{"formula": "stannite-type CZTSe", "xc": "PBEsol", "mean atomic volume [Å^3/atom]": 22.6, "lab value": "volume = 22.93 Å³/atom (diffraction)"}
{"formula": "yttrium tritelluride", "sg": "Cmcm", "xc": "SCAN", "mean atomic volume [Å^3/atom]": 30.4}
{"formula": "CsTi3Bi5", "sg": "P6/mmm", "xc": "revPBE", "mean atomic volume [Å^3/atom]": 34.4}
{"formula": "Na2Be4(B2O5)(BO3)2", "sg": "P1", "xc": "PBE", "mean atomic volume [Å^3/atom]": 9.9}